revPBE run on HfZrNbN3 (hafnium zirconium niobium nitride) [Imm2] finished: volume per atom = 11.8 Å3/atom
PBE run on cadmium difluoride (CdF2) [P4_2/mnm], (001) in-plane biaxial strain of +1.2% finished: volume per atom = 16.2 Å3/atom; vs experiment: unstrained CdF2 (Fm-3m): volume 13.03 Å³/atom (diffraction)
PET-MAD-S 1.6 (machine-learned potential) run on K3InCl6 (potassium indium chloride) [Fm-3m] finished: volume per atom = 31.7 Å3/atom; vs experiment: K3InCl6 (P21/c): volume 27.65 Å³/atom (295 K, diffraction)
PET-OMAD-S+D3(BJ) (machine-learned potential) run on MoSSe [P-6m2], P-6m2 ordered phase, 5% dissimilar pairs finished: volume per atom = 17.5 Å3/atom